DFT results

Compound	Space group	Case	Functional	Remark	Result	experiment
fcc gold	-	-	r2SCAN	-	volume 18 Å³ per atom	volume = 16.88 Å³/atom (293 K, diffraction)
Fe₂PtCo	Pmmm, No. 47	-	PW91	-	magnetic moment 1.8 μB per atom	-
wurtzite GaP	P63mc	-	GFN1-xTB (tight binding)	-	volume 23 Å³ per atom	GaP (F-43m): volume = 20.24 Å³/atom (diffraction)
Ge₃HfO₈	Immm, No. 71	-	PBEsol	-	hole mass (harmonic mean over directions) 1.522 m_e	-
Tm₂Mn₁₂InSn₁₁	P-6m2, No. 187	-	PBE	-	volume 18 Å³ per atom	-
SiSn	P3m1, No. 156	-	PBEsol	-	volume 27 Å³ per atom	-
NbW₂Ge₃Si₃	I4mm, No. 107	under biaxial strain of +2% in the (100) plane, other dimensions fixed	r2SCAN	-	mean distance to the nearest neighbour 2.684 Å; shortest distance from W to its first shell of neighbours 2.673 Å; longest distance from W to its first shell of neighbours 2.826 Å	-
MgCdTe₂	P3m1, No. 156	under 2 GPa pressure	PBEsol	-	static dielectric constant 9	-
TiTa₃NbC₅	R3m, No. 160	(10-10) plane strained biaxially by +2.25%	PBE	-	lattice constant c 39.37 Å; density 10.84 g/cm³; mean distance to the nearest neighbour 2.223 Å; shortest distance from C to its first shell of neighbours 2.195 Å; longest distance from C to its first shell of neighbours 2.282 Å; strain normal to the (10-10) plane -1.345 %	-
zircon (ZrSiO₄)	-	uniaxially strained by -1.5% along [110]	PET-MAD-S 1.6 (machine-learned potential)	-	volume 11 Å³ per atom	unstrained ZrSiO4 (I41/amd): volume = 10.88 Å³/atom (diffraction)
hcp ruthenium metal	P6₃/mmc, No. 194	-	rSCAN	-	density of states within about 0.2 eV of the Fermi level 0.789 states/eV per atom	-
ScInAl₂N₄	Aem2, No. 39	-	TPSS	doubtful: it includes the strain energy of another functional's geometry	energy relative to the I-4 order 5.205 meV/atom	-
TiSnS4	P-3m1	+0.8% biaxial strain in the (0001) plane	PBE+D3(BJ)	-	calculated band gap 0.2 eV	-
InAgAu₂Sn₂	Immm, No. 71	at the lattice parameters of InCuAu₂Sn₂	PBEsol	-	mean distance to the nearest neighbour 2.806 Å; mean distance from the Ag site to its 8 nearest neighbours 2.786 Å	-
Ca₂Pb₃Si₃	P-4m2, No. 115	-	PBE+SOC	doubtful: it includes the strain energy of another functional's geometry	formation energy 0.0 eV per atom	-
ZrNi₄Zn	F-43m, No. 216	+1.6% strain along [001], no Poisson relaxation	PW91	-	density of states within about 0.2 eV of the Fermi level 0.623 states/eV per atom	-